DFT results

Crystal	Symmetry	System	Method	Remark	Result	observed
S1 Se1 Sr2	P4/mmm	-2.25% biaxial strain parallel to (110), zero out-of-plane strain	RS-DDH	-	computed band gap Eg 3.48 eV	-
WNi4	I4/m	-	LDA	-	average volume per atom 11.0 Å³ per atom	volume 11.67 Å³/atom (diffraction)
Al3 Ti4	P6/mmm	-	PET-MAD-S 1.6 (machine-learned potential)	without LO-TO splitting	highest Γ-point phonon frequency 489 cm⁻¹	-
S1 Se1 Te1 Zn3	Imm2	-	PBEsol	-	isotropic aggregate VS 2.318 km/s; Debye temperature derived from elastic moduli 271.3 K	-
Cs1 Mg1 Sb1	P4/nmm	-	PBEsol	doubtful	mean clamped-ion dielectric constant 8.051; directionally averaged long-wavelength refractive index 2.837	-
F6 Li1 Ru1	P312	+2.4% biaxial strain parallel to (0001), zero out-of-plane strain	SevenNet-l3i5+D3(BJ) (machine-learned potential)	-	energy relative to the unstrained structure 2.766 meV per atom; mean in-plane normal stress in the tension-positive convention 1.423 GPa	-
Ag2 Au1 Rb1 S2	C2/m	(010)-plane biaxial strain: -1.6%	PET-OMat-S (machine-learned potential)	-	average volume per atom 30.2 Å³ per atom	-
As1 Te2	C2/m	shear strain of +3% between the [001] and [010] directions	r2SCAN	-	computed band gap Eg 0.00 eV	-
RbLi2YCl6	R-3	at 2 GPa	PBEsol	without LO-TO splitting	highest Γ-point phonon frequency 346 cm⁻¹	-
Au2 Ca1 Mg1	C2/m	-	PBEsol	-	DOS within ~0.4 eV of EF 0.438 states/eV per atom	-
AlAu2Cu9	P-3m1	-	PBEsol	-	longitudinal sound speed in the polycrystalline material 4.566 km/s; isotropic aggregate VS 2.086 km/s; Debye temperature derived from elastic moduli 300.9 K	-
Al3 P2 Sb1	P3m1	ε_[11-20] = -1.6%, uniaxial	r2SCAN	-	lowest ω_opt(Γ) (< 0 if imaginary) 65.30 cm⁻¹; average κL at room temperature 34.31 W/m-K; lattice thermal conductivity κ⊥ (normal to c) at room temperature 42.03 W/m-K; c-axis lattice thermal conductivity at room temperature 18.88 W/m-K; average lattice thermal conductivity of the isotopically pure crystal at room temperature 34.81 W/m-K	-
Ba1 Hg1 P2 Sr1	Cmc2_1	-	r2SCAN	-	lowest ω_opt(Γ) (< 0 if imaginary) 47.09 cm⁻¹	-
SnGe2Sb2Te6	R3m	at 2 GPa	r2SCAN+rVV10	without LO-TO splitting	highest Γ-point phonon frequency 190 cm⁻¹	-
Cu1 Hf1 Ru1 Si2	I-4m2	-	HISS	-	DOS within ~0.2 eV of EF 0.516 states/eV per atom	-
La2 Mg1 O6 Ti1	C2/m	ε_[001] = +1.2%, uniaxial	HSE06	-	computed band gap Eg 4.91 eV	-
MgZnS2	I-42d	+2% uniaxial strain along [110]	HSE06	-	computed band gap Eg 3.81 eV	-
H1 K1 S1	P2_1/m	(001)-plane biaxial strain: -1.2%	BEEF-vdW	-	energy relative to the unstrained structure 1.028 meV per atom; mean in-plane normal stress in the tension-positive convention -0.455 GPa	-
Fr5CuO2Te	P4/mmm	-3% biaxial strain in the (110) plane, other dimensions held	HISS	without LO-TO splitting	highest Γ-point phonon frequency 648 cm⁻¹	-
Bi1 Cs2 P1 Sr2	P4mm	-	WC	-	harmonic mean of the directional hole effective masses 0.785 m₀	-
Ba1 I1 O6 Rh1	P312	-	r2SCAN	-	static k value 9.6	-
InPS4	I-4	-	TM	-	average volume per atom 23.6 Å³ per atom	volume 23.87 Å³/atom (diffraction)
Au1 Co1 Cu1	P3m1	(11-20)-plane biaxial strain: +1%	r2SCAN	-	computed band gap Eg 0.00 eV	-
Ba2 Pt1 Se1	P4/mmm	-	RS-DDH	-	computed band gap Eg 1.88 eV	-